DFT results

HSE06@PBE run on Y2CdP2Br2 (R3m) finished: calculated electronic band gap = 1.15 eV
GGA-PBEsol run on Mo3C2 (P6_3/mmc, No. 194), keeping the Ti3C2 lattice finished: calculated electronic band gap = 0.00 eV; vs experimental value: unstrained Mo3C2 (complex hexagonal, P63/mmc): band gap = 0 eV (a metal, no gap)
PBEsol+D3(BJ) run on CdSbS2Br (C2/m, No. 12) finished: calculated electronic band gap = 1.44 eV
GGA-PBE run on SrCaSn2O6 (Fm-3m, No. 225), under 2.5 GPa finished: calculated electronic band gap = 1.60 eV
HSEsol run on Mg2HfZrO6 (Fm-3m, No. 225) finished: calculated electronic band gap = 2.06 eV
LDA run on InSc3O6 (R3, No. 146) finished: calculated electronic band gap = 3.89 eV
LDA run on L12 Ni3Mn (Pm-3m, No. 221) finished: calculated electronic band gap = 0.00 eV; vs experimental value: band gap = 0 eV (ordered fcc, metallic, no gap)
PBE+SOC run on LiIrAl2 (Fm-3m, No. 225) finished: calculated electronic band gap = 0.00 eV
GFN1-xTB (tight binding) run on ZrTi3O8 (P2/m, No. 10), (100) biaxial strain, ε∥ = +3%, ε⊥ = 0 finished: calculated electronic band gap = 1.60 eV
MS2 run on spinel Ge3N4 finished: calculated electronic band gap = 2.36 eV
GGA-PBE run on HfGeSiO6 (P2) finished: calculated electronic band gap = 4.52 eV
LDA run on BaK3 (Fm-3m, No. 225) finished: calculated electronic band gap = 0.00 eV
HSE06@PBE run on Cd2ZnTe3 (Cm), -0.5% uniaxial strain along [001] finished: calculated electronic band gap = 1.31 eV
GW (G0W0 from PBE) run on AlIn2N3 (P-3m1, No. 164), keeping the AlSc2N3 lattice finished: calculated electronic band gap = 2.59 eV
GW (G0W0 from PBE) run on rock-salt RbCl finished: calculated electronic band gap = 7.68 eV; vs experimental value: band gap = 8.2 eV (NaCl type)
HSE06@PBE run on AlB4N4P (Cm, No. 8), under 2.5 GPa finished: calculated electronic band gap = 1.34 eV
GW (G0W0 from PBE) run on HfTi3O8 (C2/m), +1.5% shear strain between [100] and [010] (remark: doubtful: differences from other cells or methods may come from unequal k-meshes, smearings or other settings) finished: calculated electronic band gap = 3.34 eV
GGA-PBEsol run on TaMo2CrN4 (P3m1, No. 156), under 9 GPa (remark: doubtful) finished: calculated electronic band gap = 0.00 eV
GLLB-SC run on CdZn3S3Se (P3m1, No. 156), biaxially strained by +4.5% in the (0001) plane finished: calculated electronic band gap = 2.52 eV
LDA run on Al2BiSe4 (P4/nnc, No. 126), keeping the Ga2BiSe4 lattice finished: calculated electronic band gap = 2.17 eV
HSE run on HgZn4Se4Te (Imm2, No. 44), biaxially strained by +2.4% in the (001) plane finished: calculated electronic band gap = 1.33 eV
HSEsol run on Sc2O3 (Fdd2, No. 43) finished: calculated electronic band gap = 4.24 eV; vs experimental value: Sc2O3 (cubic, Ia-3): band gap = 6.0 eV
GW (G0W0 from LDA) run on InAlP2 (P3m1) finished: calculated electronic band gap = 2.12 eV; vs experimental value: In0.5Al0.5P (zincblende random alloy, F-43m): smallest direct gap = 2.6 eV (film, low-temperature optical absorption)
PBE0@PBE run on MgZn2O3 (Cmc2_1, No. 36), ordered Cmc21 structure with 56% unlike-atom pairs finished: calculated electronic band gap = 3.96 eV; vs experimental value: MgZn2O3 (alloy, P63mc): band gap = 3.99 eV (film, optical transmission)